compound, symmetry, system, method, atomic volume [Å³ per atom], experiment
InGa₂As₃, Imm2, external pressure of 1 GPa, PET-OMat-S (machine-learned potential), 25.2, -
Ga₇N₄P₃, R3m, -, PET-OMAD-S (machine-learned potential), 14.8, -
MoAsBr, R3m, external pressure of 2 GPa, DFT-LDA, 18.7, -
YAl₃, Fm-3m, -, DFT (PBE), 20.1, -
fluorite-type CoSi2, Fm-3m, at 3 GPa, GFN1-xTB (tight binding), 13.5, CoSi2 (Fm-3m) at ambient pressure: volume = 12.87 Å³/atom (diffraction)
Ti₂IrCu, P4/mmm, -, DFT (PBEsol), 14.2, -
InHfN₂F, P-6m2, -, DFT (PBE), 14.3, -
Ta2GeSi3, C2, -, DFT (PBEsol), 14.8, -